Simulation summary

Within r²SCAN+D4, bcc Fe (Im-3m) is found to have a lattice constant a of 2.860 Å. In the lab, it shows a = 2.86 Å (α, bcc, 293 K).

orthorhombic chrome carbide was studied in B3LYP, where its lattice constant a equals 5.699 Å, its lattice constant b equals 2.808 Å and its lattice constant c equals 11.810 Å. When Cr3C2 (Pnma) is measured, a = 5.53 Å (oP20, on the paper's own axes).

Ga2Ru (Fddd) was studied in HSE06+D3, where its lattice constant a equals 4.657 Å, its lattice constant b equals 8.027 Å and its lattice constant c equals 8.599 Å. In experiments on it, a = 8.19, c = 8.712 Å (orthorhombic TiSi2 type, ceramic, powder XRD, on the paper's own axes).

Within AM05, Mn2ZnAs2 (P-3m1) is found to have a lattice constant a of 3.835 Å and a lattice constant c of 6.542 Å. In the lab, it shows a = 4.099, c = 6.572 Å (diffraction).

Within HSE06 hybrid DFT, Pt3Ta (P2_1/m) is found to have a lattice constant a of 4.886 Å, a lattice constant b of 5.547 Å, a lattice constant c of 9.298 Å and a cell angle β of 100.71 degrees.

jadarite LiNaHSiB3O8 was studied in HSE06 hybrid DFT, where its lattice constant a equals 6.779 Å, its lattice constant b equals 13.852 Å, its lattice constant c equals 7.729 Å and its cell angle β equals 124.39 degrees.

GaY (Cmcm) was studied in HSE06 hybrid DFT, where its lattice constant a equals 4.383 Å, its lattice constant b equals 10.763 Å and its lattice constant c equals 4.071 Å. When GaY (Cmcm) is measured, a = 4.302, b = 10.86, c = 4.073 Å (on the paper's own axes).

Within HSE06 hybrid DFT, inverse spinel copper ferrite (Imma) is found to have a lattice constant a of 5.805 Å, a lattice constant b of 5.760 Å and a lattice constant c of 8.830 Å.

Within rev-vdW-DF2, Tl6SI4 (P4/mnc) is found to have a lattice constant a of 9.202 Å and a lattice constant c of 9.674 Å. Measurements on it find a = 9.176, c = 9.588 Å (293 K, diffraction).

PbAg7P3S12 (P2_1/c) was studied in revTPSS (remark: it relaxed far from the starting structure), where its lattice constant a equals 10.674 Å, its lattice constant b equals 9.731 Å, its lattice constant c equals 21.423 Å and its cell angle β equals 118.31 degrees.

TiS3 (P21/m) was studied in GGA-PBEsol, where its lattice constant a equals 4.902 Å, its lattice constant b equals 3.365 Å, its lattice constant c equals 8.860 Å and its cell angle β equals 97.15 degrees. In experiments on it, a = 4.948, b = 3.379, c = 8.748 Å (single crystal, single-crystal X-ray diffraction, on the paper's own axes).

B2 HfRu (Pm-3m) was studied in HSEsol, where its lattice constant a equals 3.205 Å. In the lab, HfRu (Pm-3m) shows a = 3.225 Å (diffraction).

Within RPBE, thallium gallium telluride (TlGaTe2) (I4/mcm) is found to have a lattice constant a of 8.923 Å and a lattice constant c of 7.062 Å. In the lab, TlGaTe2 (I4/mcm) shows a = 8.429, c = 6.865 Å (diffraction).

Within HSE06+D3, KV2O4(IO3)3 (Ima2) is found to have a lattice constant a of 13.673 Å, a lattice constant b of 10.113 Å and a lattice constant c of 7.951 Å. When it is measured, a = 14.136, b = 10.201, c = 8.064 Å (293 K, diffraction, on the paper's own axes).

Within BLYP, beryllium sulfate (BeSO4) (I-4) is found to have a lattice constant a of 4.675 Å and a lattice constant c of 7.012 Å. In experiments on BeSO4 (I-4), a = 4.493, c = 6.894 Å (tetragonal).

Within r2SCAN meta-GGA, EuK2SiSe5 (P2_1/c) is found to have a lattice constant a of 11.705 Å, a lattice constant b of 9.889 Å, a lattice constant c of 8.915 Å and a cell angle β of 91.29 degrees.

Within r2SCAN meta-GGA, scheelite lithium gadolinium fluoride is found to have a lattice constant a of 5.206 Å and a lattice constant c of 10.952 Å.

layered perovskite strontium pyroniobate (Cmc2_1) was studied in BLYP, where its lattice constant a equals 3.995 Å, its lattice constant b equals 27.647 Å and its lattice constant c equals 5.881 Å. In the lab, it shows a = 3.933, b = 26.726, c = 5.683 Å (on the paper's own axes).

InNaSe2 (R-3m) was studied in HSEsol, where its lattice constant a equals 3.953 Å and its lattice constant c equals 20.778 Å. When it is measured, a = 3.972, c = 20.89 Å (powder, X-ray diffraction).

NiLu (Pnma) was studied in GGA-PBEsol, where its lattice constant a equals 6.828 Å, its lattice constant b equals 4.012 Å and its lattice constant c equals 5.259 Å.

strontium azide (Sr(N3)2) (Fddd) was studied in B3LYP, where its lattice constant a equals 6.168 Å, its lattice constant b equals 11.643 Å and its lattice constant c equals 12.217 Å. Experimentally, Sr(N3)2 (Fddd) has a = 6.12, b = 11.546, c = 11.826 Å (single crystal, single-crystal X-ray diffraction, on the paper's own axes).

B27 titanium monosilicide was studied in r²SCANh, where its lattice constant a equals 6.479 Å, its lattice constant b equals 3.626 Å and its lattice constant c equals 4.971 Å. As measured, it has a = 6.55, b = 3.64, c = 4.99 Å (published cell of synthetic TiSi, on the paper's own axes).

Ag2Sc (I4/mmm) was studied in PBE0, where its lattice constant a equals 3.543 Å and its lattice constant c equals 8.978 Å. Experimentally, it has a = 3.519, c = 8.992 Å (MoSi2 type).

Within GGA-PBE, Ba2B10O17 (P-1) (remark: it relaxed far from the starting structure) is found to have a lattice constant a of 6.806 Å, a lattice constant c of 10.293 Å, a cell angle α of 75.16 degrees, a cell angle β of 82.48 degrees and a cell angle γ of 72.11 degrees.